CaMn2O4 marokite was studied in PBEsol, where its volume equals 10.6 Å³/atom. Experimentally, it has a volume of 10.82 Å³/atom (20 K, diffraction).